Calculated properties

triclinic Li2IrBr5Cl in P1, #1 | r2SCAN+D3(BJ) | atomic volume 23 Å³ per atom
rhombohedral gold (Au) in R-3m, #166 | EAM (force field) | atomic volume 17 Å³ per atom; vs observed: Au (Fm-3m): volume = 16.96 Å³/atom (diffraction)
orthorhombic Ti6WAl5 in Cmmm, #65 | EAM (force field) (remark: doubtful: it relaxed to a cell whose proportions differ from the given one's by over 8%) | atomic volume 18 Å³ per atom
cubic NaAg3ZrS4 in P-43m, #215 | MACE-MPA-0 (machine-learned potential) | atomic volume 26 Å³ per atom
Au6CuAgSn6 in R3 | PET-OMat-S (machine-learned potential) | atomic volume 24 Å³ per atom
Tl2PdClBr3 in Amm2 | PBEsol | atomic volume 32 Å³ per atom
tetragonal USiS in P4/nmm, #129 | SevenNet-0 (machine-learned potential) | atomic volume 19 Å³ per atom; vs observed: volume = 19.59 Å³/atom (diffraction)
orthorhombic Zr3GaO in Cmcm, #63 | SevenNet-0 (machine-learned potential) | atomic volume 17 Å³ per atom
La2Te3 in Fddd | PET-OMat-S+D3(BJ) (machine-learned potential) | atomic volume 40 Å³ per atom
L12 TiRh3 | PBEsol | atomic volume 14 Å³ per atom; vs observed: volume = 13.96 Å³/atom (diffraction)
orthorhombic CsRb3Ca2H8 in Amm2, #38 | HSE06 | atomic volume 22 Å³ per atom
orthorhombic Bi2AlGaO6 in Pcc2, #27 | r2SCAN | atomic volume 14 Å³ per atom